B2 NiMn in Pm-3m; MACE-MPA-0 (machine-learned potential); volume: 12.6 Å^3/atom [expt.: volume = 13.23 Å³/atom (diffraction)]
one-dimensional long-period superstructure PdCu3 in P4/mmm, +3.6% shear strain between [001] and [100]; MEAM (force field); strain energy E_s: 3.932 meV/atom; shearing stress (τ): 2.922 GPa
trigonal ordered Ga₀.₅Al₀.₅N in No. 156; DFT-PBEsol; hole conductivity effective mass (directional harmonic mean): 0.678 m_e
InGaAl2Sb4 in P-42m; DFT-PBE; formation energy: -0.14 eV per atom
LaYBr3Cl3 in P-6, +2.25% biaxial strain in the (0001) plane; DFT-PBE; volume: 28.8 Å^3/atom
monoclinic GeN₄SiSn in No. 6, biaxial ε_∥ = +1.5%, (100) plane; PET-OMAD-S (machine-learned potential); volume: 13.2 Å^3/atom
V2HfCN2 in I4/mmm; PET-OMat-S (machine-learned potential); elastic constant C11: 431.4 GPa; elastic constant C12: 172.0 GPa; elastic constant C13: 137.8 GPa; elastic constant C33: 557.3 GPa; elastic constant C44: -148.1 GPa
NbMoN2 in P-6m2, +4.5% shear strain between [0001] and [1-100]; DFT-r2SCAN; average nearest-neighbor distance: 2.159 Å; distance from niobium to the closest atom in its first coordination shell: 2.175 Å; maximum distance from Nb to its first-shell neighbors: 2.276 Å
rhombohedral CMgSeSn in No. 160, -2.4% strain along the [112̄0] axis, no transverse cell relaxation; MACE-MPA-0 (machine-learned potential) (remark: without LO-TO splitting); highest optical phonon frequency at Γ: 587 cm-1
orthorhombic CsCuO₂ in No. 63, +1.5% (001) biaxial strain, out-of-plane dimension fixed; TPSS; calculated smallest valence-to-conduction band gap at the same k-point: 1.380 eV
rhombohedral CoO₆RuV₂ in No. 146, biaxial ε_∥ = -1%, (0001) plane; DFT-PBEsol (remark: doubtful); volume: 9.3 Å^3/atom
hexagonal Mo₃S₈Sn in No. 187; r2SCAN+rVV10; unit-cell edge length a: 3.279 Å; unit cell dimension c: 24.63 Å; density ρ: 4.802 g/cc; average nearest-neighbor distance: 2.450 Å
AgAlSSe in R3m, -1.5% biaxial strain in the (0001) plane; revPBE+D3(BJ) (remark: without LO-TO splitting); highest optical phonon frequency at Γ: 562 cm-1
orthorhombic CSiTi₄ in No. 74; DFT-PBEsol; formation energy: -0.31 eV per atom
B1 ClCs; CHGNet 0.3.0 (machine-learned potential); volume: 45.1 Å^3/atom [expt.: volume = 43.24 Å³/atom (diffraction)]
WMoAgAl5 in P4/mmm, +2.4% biaxial strain in the (100) plane; DFT (LDA); volume: 15.3 Å^3/atom
K2CoMnF7 in Imma; DFT-r2SCAN; highest spin magnetic moment among all atomic sites: 4.400 μ_B
Mo4S5Se3 in P3m1, +2% biaxial strain in the (0001) plane; PBE+D3(BJ); unit-cell edge length a: 3.259 Å; unit cell dimension c: 24.49 Å; density ρ: 5.758 g/cc; average nearest-neighbor distance: 2.457 Å; distance from molybdenum to the closest atom in its first coordination shell: 2.416 Å; maximum distance from Mo to its first-shell neighbors: 2.531 Å
monoclinic AlAsGa₅P₅ in No. 8; MACE-MPA-0 (machine-learned potential); compression modulus: 73 GPa
TiSSe in P3m1, on the lattice of ZrSSe; PBE+D3(BJ); calculated electronic band gap: 0.19 eV
rhombohedral ordered Al₀.₅In₀.₅P₀.₅As₀.₅ in No. 160, +1.6% (112̄0) biaxial strain, out-of-plane dimension fixed; DFT (LDA) (remark: doubtful: it includes the strain energy of another functional's geometry); strain energy E_s: 25.04 meV/atom
tetragonal Dy₂Ni₄Sn₇Tm₂ in No. 139; DFT-PBE; unit-cell edge length a: 14.69 Å; unit cell dimension c: 5.712 Å
rhombohedral C₅Ti₂V₂W in No. 166; rev-vdW-DF2; density of states within about 0.2 eV of the Fermi energy: 0.357 states/eV per atom
monoclinic ordered Ga₀.₇₅Al₀.₂₅N in No. 12; DFT-r2SCAN; density ρ: 6.642 g/cc; average nearest-neighbor distance: 2.062 Å; unit-cell edge length a: 9.345 Å; unit-cell edge length b: 4.177 Å; unit cell dimension c: 8.366 Å; cell angle beta (conventional cell): 116.5 deg